First-principles data

According to HSE06@PBE, alpha-arsenic telluride has a calculated VBM–CBM gap of 0.8 eV. When it is measured, the band gap is 0.43 eV.
According to LDA, the rhombohedral ordered PbS0.5Se0.5(11-20) surface (#166) (6.5-Å-thick slab) has a calculated VBM–CBM gap of 0.0 eV. When bulk PbS0.5Se0.5 (alloy, Fm-3m) is measured, the band gap is 0.33 eV (300 K).
At the HSEsol level, the rhombohedral ordered In0.5Al0.5N(11-20) surface (#166) (4.6-Å-thick slab) shows a calculated VBM–CBM gap of 0.0 eV. In the lab, In0.5Al0.5N (alloy, wurtzite, P63mc) shows an optical gap of 2.56 eV (film, sputtered on sapphire, degenerate n-type 10^20-10^21 cm-3, Burstein-Moss shifted).
According to PBE0@PBE, the rhombohedral ordered Sn0.5Ge0.5S0.5Se0.5(11-20) surface (#160) (8.0-Å-thick slab) has a calculated VBM–CBM gap of 2.1 eV.
At the r²SCAN+D4 level, the orthorhombic ordered Hg0.2Zn0.8Se0.8Te0.2(100) surface (#44) (6.3-Å-thick slab) shows a calculated VBM–CBM gap of 1.6 eV.
According to PBE, the orthorhombic WHfO4(010) surface (#31) (9.8-Å-thick slab) has a calculated VBM–CBM gap of 0.0 eV.
At the HSE06@PBE level, the monoclinic Ga2InP2As(010) surface (#8) (8.0-Å-thick slab) shows a calculated VBM–CBM gap of 1.9 eV.
According to PBE+D3(BJ), a (100)-cut slab of In2NP (roughly 8 angstroms thick, using the ordered phase's crystallographic axes) has a calculated VBM–CBM gap of 0.9 eV.
According to PBE, tetragonal Zr3GeO8 (#121) has a calculated VBM–CBM gap of 4.0 eV.
According to HSE06@PBE, the (100) surface of Ag2InGaSe4 (I-4) (12.0 Å film) has a calculated VBM–CBM gap of 1.3 eV. In experiments on bulk AgGa0.5In0.5Se2 (alloy, I-42d), the band gap is 1.4 eV (optical transmission edge).
At the LAK level, monoclinic InGaYN3 (#8) shows a calculated VBM–CBM gap of 2.5 eV.
At the RPBE+D3 level, zinc-blende CdS (F-43m) shows a calculated VBM–CBM gap of 1.3 eV. Experiment gives CdS (F-43m) a band gap of 2.42 eV (sphalerite, 298 K).
At the PBE level, the (11-20) surface of ScAlN2 (P3m1) (6.7 Å film) shows a calculated VBM–CBM gap of 2.4 eV.
According to rev-vdW-DF2, the trigonal ordered Cd0.5Zn0.5Se(11-20) surface (#156) (6.2-Å-thick slab) has a calculated VBM–CBM gap of 1.8 eV. In the lab, bulk Cd0.5Zn0.5Se (alloy, F-43m) shows a band gap of 2.1 eV (experimental value quoted from Adachi's 2009 compilation).
At the PBEsol level, monoclinic titanium orthosilicate (TiSiO4) (#13) shows a calculated VBM–CBM gap of 2.6 eV.
At the LDA level, the monoclinic Ti5ZrN6(010) surface (#12) (13.7-Å-thick slab) shows a calculated VBM–CBM gap of 0.0 eV.
According to PBE, the (11-20) surface of VSiC2 (P3m1) (4.7 Å film) has a calculated VBM–CBM gap of 0.0 eV.
At the PBE level, Ba2Mg3Zr2Co2 (P2/m) shows a calculated VBM–CBM gap of 0.0 eV.
According to HSE06, the (100) surface of SrBiO2Br (Cmcm) (8.8 Å film) has a calculated VBM–CBM gap of 2.4 eV.
According to PBEsol, HfCoIrSi2 (Cmme) has a calculated VBM–CBM gap of 0.0 eV.
According to PBE, zinc-blende aluminum antimonide has a calculated VBM–CBM gap of 1.2 eV. When AlSb (F-43m) is measured, the band gap is 1.62 eV (zincblende).
According to LDA, a (0001)-cut slab of tantalum digermanide (TaGe2) (roughly 9 angstroms thick) has a calculated VBM–CBM gap of 0.0 eV.
According to WC, tetragonal ordered Zr0.5Hf0.5N (#123) has a calculated VBM–CBM gap of 0.0 eV.
At the PBEsol level, the (100) surface of Ag3PS4 (Pmn21) (3.8 Å film) shows a calculated VBM–CBM gap of 1.8 eV. In the lab, bulk Ag3PS4 (Pmn21) shows a band gap of 2.43 eV (powder, diffuse reflectance).